Calculated properties

| Formula | Symmetry | Case | experiment | Theory | Remark | Result |
|---|---|---|---|---|---|---|
| Au2 Cu1 | Fmmm | chemically ordered, I4/mmm | - | r²SCAN | - | unit-cell edge length c 11.39 angstrom; crystallographic density D_x 16.25 g cm⁻³; nearest-neighbor distance averaged over all atoms 2.682 angstrom |
| Mn1 Mo7 | P4/mmm | ε_biax = -0.8% in the (100) plane | - | PBEsol | - | unit-cell edge length c 6.125 angstrom; crystallographic density D_x 10.27 g cm⁻³; nearest-neighbor distance averaged over all atoms 2.655 angstrom; shortest Mn nearest-neighbour distance 2.651 angstrom; maximum first-shell bond length around manganese 2.680 angstrom; lattice strain Δd/d_0 of the (100) planes 0.732 % |
| CaReF6 | R-3 | -0.8% uniaxial strain along [0001] | - | PBEsol | - | unit-cell edge length c 14.48 angstrom; nearest-neighbor distance averaged over all atoms 1.988 angstrom; shortest F nearest-neighbour distance 1.952 angstrom; maximum first-shell bond length around fluorine 1.952 angstrom |
| α-vanadium pentoxide | Pmmn | - | a = 3.571, b = 11.544, c = 4.383 Å (diffraction, on the paper's own axes) | r²SCAN+D3(BJ) | doubtful | unit-cell edge length c 4.272 angstrom |
| Hf3ZrSb2As2 | P-3m1 | -1.5% biaxial strain in the (10-10) plane | - | r²SCAN | - | unit-cell edge length c 25.98 angstrom; crystallographic density D_x 9.855 g cm⁻³; nearest-neighbor distance averaged over all atoms 2.711 angstrom; shortest Sb nearest-neighbour distance 2.907 angstrom; maximum first-shell bond length around antimony 2.951 angstrom; lattice strain Δd/d_0 of the (101̄0) planes 1.601 % |
| Pt3Cu4 | R3m | +1.5% biaxial strain in the (10-10) plane | - | r²SCAN | - | unit-cell edge length c 45.38 angstrom; crystallographic density D_x 14.58 g cm⁻³; nearest-neighbor distance averaged over all atoms 2.604 angstrom; shortest Pt nearest-neighbour distance 2.650 angstrom; maximum first-shell bond length around platinum 2.935 angstrom; lattice strain Δd/d_0 of the (101̄0) planes -1.192 % |
| Cu12 Fe1 In3 | P4/mmm | ε_[100] = +1.5%, uniaxial | - | PBEsol | - | unit-cell edge length c 14.23 angstrom; crystallographic density D_x 9.219 g cm⁻³; nearest-neighbor distance averaged over all atoms 2.580 angstrom; shortest Fe nearest-neighbour distance 2.472 angstrom; maximum first-shell bond length around iron 2.713 angstrom; mean transverse strain ε_trans -0.644 % |
| rhombohedral graphite (carbon) | R3̄m | ε_[112̄0] = -1.5%, uniaxial | unstrained C (graphite, rhombohedral (β), R-3m): a = 2.46, c = 10.1 Å; unstrained C (phase not stated): density = 3.5 g/cm³ (293 K, higher of two allotrope values) | r²SCAN+rVV10 | - | unit-cell edge length c 10.01 angstrom; crystallographic density D_x 2.315 g cm⁻³; nearest-neighbor distance averaged over all atoms 1.406 angstrom; shortest C nearest-neighbour distance 1.406 angstrom; maximum first-shell bond length around carbon 1.419 angstrom; mean transverse strain ε_trans 0.043 % |
| Pd2 Pt5 Zn1 | I4/mmm | ε_biax = -1.2% in the (100) plane | - | r²SCAN | - | unit-cell edge length c 15.54 angstrom; crystallographic density D_x 17.54 g cm⁻³; nearest-neighbor distance averaged over all atoms 2.711 angstrom; shortest Pt nearest-neighbour distance 2.700 angstrom; maximum first-shell bond length around platinum 2.836 angstrom; lattice strain Δd/d_0 of the (100) planes 1.623 % |
| La4 O1 Pb2 | I4/mmm | ε_[100] = -1.2%, uniaxial | - | r²SCAN | - | unit-cell edge length c 18.14 angstrom; crystallographic density D_x 7.719 g cm⁻³; nearest-neighbor distance averaged over all atoms 2.900 angstrom; shortest La nearest-neighbour distance 2.402 angstrom; maximum first-shell bond length around lanthanum 4.022 angstrom; mean transverse strain ε_trans 0.459 % |
| Cu2 O2 Sr1 | I4₁/amd | ε_biax = +3% in the (100) plane | unstrained Cu2 O2 Sr1 (I41/amd): a = 5.48, c = 9.82 Å, density = 5.54 g/cm³ (single crystal, X-ray density, X-ray diffraction) | r²SCAN | - | unit-cell edge length c 10.14 angstrom; crystallographic density D_x 5.416 g cm⁻³; nearest-neighbor distance averaged over all atoms 1.987 angstrom; shortest O nearest-neighbour distance 1.848 angstrom; maximum first-shell bond length around oxygen 1.864 angstrom; lattice strain Δd/d_0 of the (100) planes -2.716 % |
| ZrTe2 | P63mc | +3.6% uniaxial strain along [11-20] | unstrained ZrTe2 (P-3m1): density = 6.38 g/cm³ | r²SCAN+D3(BJ) | - | unit-cell edge length c 13.61 angstrom; crystallographic density D_x 5.971 g cm⁻³; nearest-neighbor distance averaged over all atoms 2.896 angstrom; shortest Zr nearest-neighbour distance 2.894 angstrom; maximum first-shell bond length around zirconium 2.928 angstrom; mean transverse strain ε_trans -0.789 % |